Simulation summary

| formula | symmetry | system | experimental value | functional | remark | calculated smallest direct gap [eV] |
|---|---|---|---|---|---|---|
| ZrTiO4 | P-4m2 | at 8 GPa | ZrTiO4 (alloy, Pbcn) at ambient pressure: band gap = 3.65 eV (diffuse reflectance at room temperature) | HSE06 | - | 4.088 |
| PI3 | R-3 | -0.5% uniaxial strain along [1-100] | - | HSE06 | - | 2.866 |
| HfS2 | P21/c | - | - | HSE06@PBE | - | 2.125 |
| InSe | - | 2D slab, uniaxial strain εyy = +0.8%, y in-plane and ⊥ shortest lattice vector | - | PBE | - | 1.387 |
| CsTlHBr | P4mm | - | - | LDA | - | 1.752 |
| polar orthorhombic ZrO2 | - | ε_biax = -2% in the (001) plane | unstrained ZrO2 (monoclinic, P21/c): smallest direct gap = 5.3 eV (electron energy loss spectroscopy) | GW (G0W0@PBE) | - | 5.373 |
| HfTiSi2O8 | Pmmm | biaxially strained by -4.5% in the (010) plane, cell otherwise fixed | - | r²SCAN | - | 1.867 |
| InAlP2 | Pmc21 | - | Al0.5In0.5P (alloy, F-43m): smallest direct gap = 2.61 eV (film, 6e+17 carriers per cm³, p-type cladding layer in laser structure, photoreflectance) | LDA | - | 1.524 |
| K5F3Cl2 | R-3m | at 3 GPa | - | r²SCAN | - | 5.878 |
| Mg2SSe | P-4m2 | +1.6% [001] uniaxial strain | - | PBE0 | - | 4.482 |
| Pb2SnTiO6 | P4/mmm | - | - | HSE06 | - | 3.393 |
| AlGaO3 | R3c | ε_biax = +1.2% in the (0001) plane | AlGaO3 (alloy, R-3c): band gap = 6.45 eV (film, XPS energy-loss onset) | LDA | - | 4.077 |
| spinel Sn3N4 | Fd-3m | - | band gap = 1.6 eV (γ, spinel, direct, approximate) | HSE06@PBE | doubtful: the result may owe much to the strain of another method's geometry | 1.921 |
| Mg2Cd2Te3Se | C2 | ε_biax = -1% in the (001) plane | - | HSE06@PBE | - | 2.201 |
| SnWO5 | Pm | - | - | HSE06@PBE | - | 2.671 |
| Li2ClBr | P3m1 | ε_biax = +2% in the (0001) plane | - | GW (G0W0@PBEsol) | - | 7.793 |